Computed values

Task: estimate the r2SCAN result for PbGe3O8 in Cmmm, no. 65.
Answer: volume 10.4 Å³/atom

Task: estimate the PBEsol result for TaZnN2 in P4/mmm, no. 123.
Answer: volume 10.1 Å³/atom

Task: estimate the TM result for Mn2CoSn in F-43m.
Answer: density of states within about 0.2 eV of the Fermi level 1.266 states/eV per atom, mean Fermi velocity 2.203 10⁵ m/s, spin polarisation near the Fermi level -58.49 % and largest spin moment on one atom 3.127 μB

Q: What does LDA give for Ta2Sr2O7 in C2/m, no. 12?
A: The volume is 17.1 Å³/atom.
Experiment gives Ta2Sr2O7 (Cmc21) a volume of 13.84 Å³/atom (diffraction).

Task: estimate the PBEsol result for Al2CS in P-4m2, no. 115.
Answer: elastic constant C13 82.50 GPa, elastic constant C33 188.4 GPa, elastic constant C44 82.38 GPa, Poisson's ratio (Hill average) 0.263, longitudinal speed of sound in a polycrystal 8.779 km/s and transverse speed of sound in a polycrystal 4.979 km/s

Task: estimate the r2SCAN result for PdScAs in F-43m, no. 216 (on the lattice of ScPdSb).
Answer: mean distance to the nearest neighbour 2.749 Å and mean distance from the As site to its 4 nearest neighbours 2.749 Å

Q: What does HSE06 give for B2 BaTe (at 6 GPa)?
A: The computed band gap is 1.13 eV.

Task: estimate the HSE06 result for Al2AgLiSe4 in I-42m, no. 121.
Answer: energy of formation -0.98 eV/atom

Task: estimate the rVV10 result for Ge2InSbSe5 in R3m, no. 160.
Answer: shear modulus (Hill average) 12.64 GPa, Young's modulus (Hill average) 34.00 GPa, elastic constant C11 70.27 GPa, elastic constant C12 33.23 GPa, elastic constant C13 23.04 GPa and elastic constant C33 42.89 GPa

Q: What does PBEsol give for WLaO4 in Cmmm, no. 65 (on the lattice of ScWO4) (remark: without LO-TO splitting)?
A: The top optical phonon is 1065 cm-1.

Q: What does LDA give for YLaMg in I4mm, no. 107 (remark: doubtful: it includes the strain energy of another functional's geometry)?
A: The energy of mixing from MgLa2 and MgY2 in the P4/mmm structure is -1.798 meV/atom.

Task: estimate the PBEsol result for V2WTaC4 in P2/m, no. 10 (remark: without LO-TO splitting).
Answer: top optical phonon 729 cm-1

Task: estimate the rev-vdW-DF2 result for AlBN2 in Cm, no. 8 (+1% biaxial strain in the (010) plane).
Answer: lattice constant a 11.45 Å, lattice constant b 2.670 Å, lattice constant c 4.959 Å, density 3.058 g/cm³, mean distance to the nearest neighbour 1.598 Å and shortest distance from Al to its first shell of neighbours 1.880 Å

Q: What does BEEF-vdW give for Ta3Ti in C2/m, no. 12?
A: The volume is 18.0 Å³/atom.

Q: What does PET-OMAD-S (machine-learned potential) give for ZnLiCsTe2 in I-4m2, no. 119?
A: The shear modulus (Hill average) is 14.35 GPa, the Young's modulus (Hill average) is 35.15 GPa, the elastic constant C11 is 47.04 GPa, the elastic constant C12 is 7.42 GPa, the elastic constant C13 is 13.09 GPa and the elastic constant C33 is 31.78 GPa.

Task: estimate the r2SCAN result for PtTe2 in P-3m1 (+2.25% shear strain between [1-100] and [11-20]).
Answer: mean distance to the nearest neighbour 2.696 Å, shortest distance from Pt to its first shell of neighbours 2.696 Å and longest distance from Pt to its first shell of neighbours 2.717 Å

Q: What does AM05 give for InAgAuCu in I-4m2, no. 119?
A: The volume is 16.4 Å³/atom.

Task: estimate the r2SCAN result for TaLa2NaO6 in P2_1/c, no. 14 (-2.4% biaxial strain in the (010) plane).
Answer: lattice constant a 5.555 Å, lattice constant b 6.112 Å, lattice constant c 9.646 Å, density 7.093 g/cm³, mean distance to the nearest neighbour 2.085 Å and shortest distance from Na to its first shell of neighbours 2.245 Å

Q: What does r2SCAN give for ordered Sn0.5Ge0.5S0.5Te0.5 in Cm, no. 8?
A: The computed smallest direct gap is 0.444 eV.

Q: What does LDA give for Ta3VC2 in Pm (on the lattice of Ta3NbC2)?
A: The computed band gap is 0.00 eV.

Task: estimate the PBEsol result for W6SiAs in Pm-3, no. 200.
Answer: volume 15.0 Å³/atom

Task: estimate the BEEF-vdW result for PbFe3Ge2 in P-6m2, no. 187 (on the lattice of Fe3Sn2Pb).
Answer: net moment 1.21 μB/atom

Q: What does GW (G₀W₀@HSE06) give for NbAlO4 in F-43m, no. 216?
A: The computed smallest direct gap is 7.871 eV.

Task: estimate the HSE06 result for InCu2 in Cmcm, no. 63 (+1% biaxial strain in the (001) plane).
Answer: volume 15.6 Å³/atom